Computed values

V3In (Cmcm) | PET-OMAD-S (machine-learned potential) (remark: doubtful: it relaxed to a cell whose proportions differ from the given one's by over 8%) | E_f 0.07 eV per atom
Fe5Pt4Ni (Pmmm), +3.6% biaxial strain in the (001) plane, other dimensions held | MACE-MPA-0 (machine-learned potential) | E(ε) − E(0) 45.38 meV/atom | ⟨σ∥⟩ (tension positive) 14.03 GPa
La₂Ba₂O₅ (P4/mmm, #123) | HSE06+BSE | index of refraction at 589 nm (excitons included) 2.095
HfAg₂Rb₂O₄ (C222, #21) | MACE-MPA-0 (machine-learned potential) | lowest ω_opt(Γ) (< 0 if imaginary) -40.38 cm⁻¹
IrLaSbO₆ (P312, #149), (0001)-plane biaxial strain: -4.5% | GGA-PBEsol | optical reflectivity at a wavelength of 589 nm 17.99 % | index of refraction at 589 nm 2.469 | Im(ñ) at 589 nm 0.089 | index of refraction at 193 nm 2.456 | Im(ñ) at 193 nm 1.496
Sr2Ca2AsBiO (I4mm), +1.5% biaxial strain in the (110) plane | r²SCAN | average volume per atom 27.5 Å³/atom
CuCoO₄ (Cmmm, #65) | GGA-PBEsol | near-Fermi-level density of states (DOS, window half-width ≈ 0.2 eV) 0.698 states/eV per atom | spin polarisation near the Fermi level -14.56 % | highest spin moment of any atom 0.924 μB
Zn₄RbAs₃ (P4/mmm, #123) | HSE | calculated energy gap 0.69 eV; vs measured: band gap 0.58 eV (polycrystal, Arrhenius fit of intrinsic resistivity above 595 K)
HfIn₂Br₂I₄ (C2/m, #12), (100)-plane biaxial strain: -3% | r²SCAN | average volume per atom 37.2 Å³/atom
Pt₂SnTiS₈ (C2/m, #12), uniaxially strained by +1.6% along [001], zero transverse strain | GFN1-xTB (tight binding) | harmonic mean of the directional hole effective masses 0.944 mₑ | E(ε) − E(0) 0.916 meV/atom | uniaxial normal stress (compression negative) 0.985 GPa
SiO₂ (silica) (C2/m, #12) | SCAN (remark: doubtful: it includes the strain energy of another functional's geometry) | E_f -2.91 eV per atom; vs measured: SiO2 (alpha quartz, P3121): formation enthalpy -910.94 kJ/mol
AlRbP (C2/m, #12), using the RbInP cell parameters | HSE | calculated smallest valence-to-conduction band gap at the same k-point 1.445 eV
Li₃TaO₄ (lithium orthotantalate) (Pmn2₁, #31), at a pressure of 5 GPa | HSE | calculated energy gap 5.49 eV; vs measured: Li3TaO4 (alloy, Fm-3m) at ambient pressure: band gap 4.65 eV
chalcopyrite silver indium selenide, (110)-plane biaxial strain: +1% | HSE | strain along the (110) plane normal -0.944 %
SnVGe (P3₁12, #151) | GGA-PBEsol | magnetization M 0.09 μB per atom
AlAg₄Sc₅ (P4/mmm, #123) | r2SCAN+D3(BJ) | average volume per atom 19.4 Å³/atom
TaPtS4 (P2/m), at 2 GPa | HSE06+D3(BJ) | near-Fermi-level density of states (DOS, window half-width ≈ 0.2 eV) 0.432 states/eV per atom
Zn₂SnPbTe₄ (C2/m, #12) | HSE (remark: doubtful: it includes the strain energy of another functional's geometry) | E_f -0.29 eV per atom
Zr₄C₂TeSe (P6̄m2, #187) | r²SCAN | elastic constant C33 289.1 GPa | elastic constant C44 118.1 GPa | Poisson's ratio (Voigt–Reuss–Hill average) 0.219 | longitudinal sound velocity vl (polycrystalline) 6.362 km/s | vt (polycrystal) 3.816 km/s | Debye temperature from elastic constants 485.4 K
AgCu2Sn4 (C2/m) | GGA-PBEsol | average volume per atom 20.6 Å³/atom
AlRbSe₂O₈ (P3̄m1, #164), at a pressure of 8 GPa | GGA-PBEsol | electron band mass 0.50 mₑ
Ca₂AsI (P3m1, #156), strained +2.25% in shear between [0001] and [11̄00] | GGA-PBEsol (remark: doubtful) | harmonic mean of the directional hole effective masses 1.001 mₑ
Al₄N₃P (Amm2, #38) | r²SCAN | near-Fermi-level density of states (DOS, window half-width ≈ 0.2 eV) 0.026 states/eV per atom | isotropic shear modulus μ (Hill approximation) 89.99 GPa | Hill-averaged Young's modulus 226.9 GPa | Poisson's ratio (Voigt–Reuss–Hill average) 0.261 | theoretical Vickers hardness (Hv, empirical model) 13.59 GPa | longitudinal sound velocity vl (polycrystalline) 9.659 km/s
Mo₃VSSe₇ (P3m1, #156) | DFT-LDA | highest spin moment of any atom 0.773 μB
Mg2Hg2ZnTe5 (I-4m2) | MACE-MPA-0 (machine-learned potential) | elastic constant C44 18.87 GPa | Poisson's ratio (Voigt–Reuss–Hill average) 0.327 | longitudinal sound velocity vl (polycrystalline) 3.159 km/s | vt (polycrystal) 1.601 km/s | Debye temperature from elastic constants 163.9 K
Co2NiCuAl4 (Pmm2) | HSE | average volume per atom 11.7 Å³/atom
SnIn₂C (P6₃/mmc, #194) | GGA-PBEsol | bulk modulus B 76 GPa
TiSn2Pt2Se10 (P3m1), -1.2% uniaxial strain along [1-100] | vdW-DF2 | average volume per atom 26.6 Å³/atom
GaZnMn₄C₂ (P6̄m2, #187) | r²SCAN | average volume per atom 11.3 Å³/atom
Pt2Mo-type Ni₂V (Immm, #71), (001)-plane biaxial strain: +3.6% | HSE | calculated energy gap 0.00 eV
Al₆Eu₂CaGe₆ (P3̄1m, #162) | r²SCAN | near-Fermi-level density of states (DOS, window half-width ≈ 0.4 eV) 0.933 states/eV per atom | spin polarisation near the Fermi level 90.07 % | highest spin moment of any atom 6.471 μB
Sc4Ag2AuAl (R-3m) | GGA-PBEsol | E_f -0.49 eV per atom